{"compound": "C6H6Cl2N2O", "space_group": "P-1", "method": "rVV10", "volume [Å³ per atom]": 11.1}
{"compound": "Cu3Ag2Zn", "space_group": "Cmmm, no. 65", "method": "GGA-PBEsol", "volume [Å³ per atom]": 13.5}
{"compound": "Ta7NbC4", "space_group": "Pm", "method": "HSE", "volume [Å³ per atom]": 13.7}
{"compound": "Co4Ga3Sn", "space_group": "P4/mmm, no. 123", "system": "uniaxially strained by +1.5% along [100]", "method": "r²SCAN", "volume [Å³ per atom]": 12.4}
{"compound": "Mg3ZnSeS2Te", "space_group": "Pmm2, no. 25", "system": "Pmm2 site ordering, fraction of unlike pairs = 57%", "method": "GGA-PBEsol", "volume [Å³ per atom]": 24.8}
{"compound": "CH2P4", "space_group": "P1, no. 1", "method": "rev-vdW-DF2", "volume [Å³ per atom]": 18.3}
{"compound": "CaPdGa2Ge", "space_group": "I4mm, no. 107", "method": "GAM", "volume [Å³ per atom]": 20.1}
{"compound": "Ba2ZnBi2", "space_group": "Ibam, no. 72", "method": "r²SCAN", "volume [Å³ per atom]": 38.0, "experimental value": "volume 36.96 Å³/atom (200 K, diffraction)"}
{"compound": "Mg8SSe7", "space_group": "P3m1, no. 156", "system": "-1.5% (0001) biaxial strain", "method": "r²SCAN", "volume [Å³ per atom]": 25.3}
{"compound": "TiCo4Ge3", "space_group": "I4/mmm, no. 139", "method": "PET-OMat-S (machine-learned potential)", "volume [Å³ per atom]": 12.4}
{"compound": "Zr3Pt4As4", "space_group": "I-42m, no. 121", "method": "GGA-PBEsol", "volume [Å³ per atom]": 20.4}
{"compound": "MnRu", "space_group": "Pm-3m", "method": "r²SCAN", "volume [Å³ per atom]": 13.5}
{"compound": "AlNbO4", "space_group": "P21212", "system": "-0.5% biaxial strain in the (100) plane", "method": "GGA-PBEsol", "volume [Å³ per atom]": 10.1}
{"compound": "PtAg3", "space_group": "I4/mmm, no. 139", "method": "HSE", "volume [Å³ per atom]": 16.9}
{"compound": "Sn4GeS4Se6", "space_group": "P3m1, no. 156", "system": "uniaxially strained by +3.6% along [0001]", "method": "rev-vdW-DF2", "volume [Å³ per atom]": 25.0}
{"compound": "Hg3Cd2Se5", "space_group": "R-3m, no. 166", "method": "GGA-PBEsol", "volume [Å³ per atom]": 22.8}